Calculated properties

Crystal	Space group	Case	Method	Remark	Result	experiment
GaAlO3	Pnma	on the lattice of ScAlO3	r²SCAN	-	mean NN distance 1.926 Å; avg. NN distance at the Ga site (8 neighbors) 2.267 Å	-
InAlSb2	R3m	-1% biaxial strain in the (0001) plane	rev-vdW-DF2	-	lowest Γ-point phonon frequency excluding acoustic modes (imaginary reported as negative) 37.83 cm⁻¹	-
SrSbO3	C2/m	-	rSCAN	-	m_e* 0.34 mₑ	-
Bi5As4Se	Immm	-	r2SCAN-L	doubtful: it includes the strain energy of another functional's geometry	ΔE_f 0.0 eV atom⁻¹	-
LaYTa2O8	C2	+2% biaxial strain in the (001) plane	r²SCAN	-	cell parameter a 7.262 Å; length of lattice vector b 11.44 Å; length of lattice vector c 5.140 Å; ρ 7.443 g/cm3; mean NN distance 1.976 Å; distance from yttrium to the closest atom in its first coordination shell 2.349 Å	-
Zr7W6O30	P3	on the lattice of Ti7W6O30	r²SCAN	-	density of states within about 0.4 eV of the Fermi energy 0.237 states/eV per atom	-
Li2NbF6	P-31m	-	r²SCAN	-	atomic volume 11 Å³ per atom	volume 10.95 Å³/atom (diffraction)
SrMnHgGa2	P4/mmm	-	PBEsol	-	density of states within about 0.2 eV of the Fermi energy 0.350 states/eV per atom; spin polarisation in the vicinity of the Fermi level -15.60 %; largest single-site spin moment (m_max) 1.118 μB	-
Co2Ir	I4/mcm	-	PBEsol	-	density of states within about 0.2 eV of the Fermi energy 1.431 states/eV per atom; spin polarisation in the vicinity of the Fermi level -36.13 %; largest single-site spin moment (m_max) 1.617 μB	-
SrVSb2	R-3m	on the lattice of SrZrSb2	mBEEF	-	density of states within about 0.2 eV of the Fermi energy 0.538 states/eV per atom; mean Fermi speed 3.856 10⁵ m/s; spin polarisation in the vicinity of the Fermi level 44.37 %; largest single-site spin moment (m_max) 2.006 μB	-
HfZrCu2Ga2	P-6m2	P-6m2 order with 25% unlike pairs	HISS	doubtful: it includes the strain energy of another functional's geometry	energy relative to the P-6m2 ordering with 50% unlike pairs -12.68 meV per atom	-
TaRuP	Pnma	-	PET-MAD-S 1.6 (machine-learned potential)	-	atomic volume 14 Å³ per atom	-
C6H4ClNO	P2_1	-2% biaxial strain in the (100) plane	mTASK	doubtful	m_e* 4.30 mₑ	-
In3Al2GaN5As	Cm	-1.5% uniaxial strain along [010]	MVS	-	density of states within about 0.4 eV of the Fermi energy 0.072 states/eV per atom	-
Ce2N2Cl5	Cmmm	at 3 GPa	optB88-vdW	doubtful: the run may have ended in a false, metastable or unconverged electronic or spin state	atomic volume 25 Å³ per atom	-
Zr4Fe7Ge6	Im-3m	+3% biaxial strain in the (001) plane	r²SCAN	-	calculated E_g 0.0 eV	-
Cd3Mg3SSe5	P3m1	-	PBEsol	-	elastic Debye temperature θ_D 207.9 K	-
Al5Ga3P4As4	Cm	-	PET-MAD-S 1.6 (machine-learned potential)	-	atomic volume 22 Å³ per atom	-
α-krypton difluoride	I4/mmm	at 1.5 GPa	vdW-DF2	-	calculated minimum direct energy gap 3.383 eV	-
AuScBrI3	P1	-	PET-OMat-S+D3(BJ) (machine-learned potential)	-	atomic volume 37 Å³ per atom	-
NaV2S2O	P4/mmm	-	MACE-MPA-0 (machine-learned potential)	-	highest phonon frequency at q = 0 for the cell used in the calculation 478.5 cm⁻¹	-
Zr2FeSi2	C2/m	-	PET-OMat-S (machine-learned potential)	-	G_H 96.87 GPa; E_Hill 240.7 GPa; Hill-averaged Poisson ratio 0.242; polycrystalline longitudinal elastic wave velocity v_l 6.853 km/s; transverse sound velocity v_t of the polycrystalline aggregate 3.996 km/s; elastic Debye temperature θ_D 522.4 K	-
Pd2AuTe6	P-31m	+1.2% biaxial strain in the (0001) plane	PET-OMAD-S (machine-learned potential)	-	atomic volume 24 Å³ per atom	-
CoNi3Sn2	P-3m1	-1.2% biaxial strain in the (0001) plane	HISS	-	density of states within about 0.2 eV of the Fermi energy 0.425 states/eV per atom	-
Ta5MoCo4	P4/mmm	-	SOGGA	-	atomic volume 14 Å³ per atom	-
WMo5N3	P3m1	+2% biaxial strain in the (0001) plane	r2SCAN+SOC	-	atomic volume 12 Å³ per atom	-
C4S6	P21/c	at 3 GPa	HSE06+D3(BJ)	-	calculated E_g 1.9 eV	-
UAu2B2C	I4/mmm	-	LDA	doubtful: it includes the strain energy of another functional's geometry	ΔE_f 0.1 eV atom⁻¹	-
chalcopyrite silver gallium selenide	-	+2.25% shear strain between [110] and [001]	HSE06	-	m_e* 0.12 mₑ	-
Ti2AuAg	Pmm2	-	PBEsol	-	ΔE_f -0.2 eV atom⁻¹	-
ZrS3 (zirconium trisulfide)	P2_1/m	-	GFN1-xTB (tight binding)	doubtful: it relaxed to a cell whose proportions differ from the given one's by over 8%	hole effective mass (harmonic mean over directions) 1.386 mₑ	hole mass 0.87 m_e (along b, nano-ARPES)
CaTiIrAl	F-43m	-	LDA	-	G_H 55.84 GPa; E_Hill 148.0 GPa; elastic stiffness coefficient c11 207.9 GPa; elastic stiffness coefficient c12 108.0 GPa; elastic stiffness coefficient c44 60.15 GPa	-